| Compound | Space group | Case | Theory | Result | observed |
|---|---|---|---|---|---|
| V$_2$Ru$_3$Ge$_2$ | R3m, #160 | - | hybrid DFT (HSE06) | theoretical smallest valence-to-conduction band gap at the same k-point 1.533 eV | - |
| MgCd$_4$Se$_2$Te$_3$ | R3m, #160 | - | HSE03 | theoretical smallest valence-to-conduction band gap at the same k-point 1.037 eV; hole effective mass (harmonic mean over directions) 0.313 mₑ | - |
| AgSbS | Pnma, #62 | (100)-oriented surface, 12.3 Å thick film | DFT (PBEsol) | theoretical smallest valence-to-conduction band gap at the same k-point 0.560 eV | - |
| BaTlSb | P6$_3$mc, #186 | - | HISS+SOC | theoretical smallest valence-to-conduction band gap at the same k-point 0.906 eV | - |
| BeZnS2 | Pmn21 | (010) surface, 7.2 Å film | hybrid DFT (HSE06) | theoretical smallest valence-to-conduction band gap at the same k-point 4.152 eV | - |
| HgInPSe | R3m, #160 | - | HISS | theoretical smallest valence-to-conduction band gap at the same k-point 0.938 eV | - |
| Sr$_2$ZnO$_2$I$_2$ | I4/mmm, #139 | sheet, 1-layer | r2SCAN+D4 | theoretical smallest valence-to-conduction band gap at the same k-point 3.515 eV | - |
| ordered GaP$_{0.2}$As$_{0.8}$ | Imm2, #44 | - | PBEsol+D3(BJ) | theoretical smallest valence-to-conduction band gap at the same k-point 0.689 eV | GaP0.2As0.8 (alloy, F-43m): band gap = 1.62 eV (300 K) |
| BeZnSn$_2$As$_4$ | I-42m, #121 | (100)-oriented surface, 14.4 Å thick film | hybrid DFT (HSE06) | theoretical smallest valence-to-conduction band gap at the same k-point 0.330 eV | - |
| Pb$_4$SnSSe$_4$ | R3m, #160 | (11-20)-oriented surface, 8.5 Å thick film | hybrid DFT (HSE06) | theoretical smallest valence-to-conduction band gap at the same k-point 1.649 eV | - |
| FrRb$_2$TaTe$_4$ | I-42m, #121 | - | hybrid DFT (HSE06) | theoretical smallest valence-to-conduction band gap at the same k-point 2.089 eV | - |
| InAl$_4$P$_4$As | R3m, #160 | (11-20)-oriented surface, 7.9 Å thick film | hybrid DFT (HSE06) | theoretical smallest valence-to-conduction band gap at the same k-point 2.253 eV | - |